First-principles data

Crystal  Symmetry  Method  Bulk modulus K [GPa]  measured
NiH  Fm-3m  AM05  224  bulk modulus = 191 GPa (gamma2, fcc metal lattice with octahedral H (rocksalt), powder, 300 K, x-ray diffraction equation of state)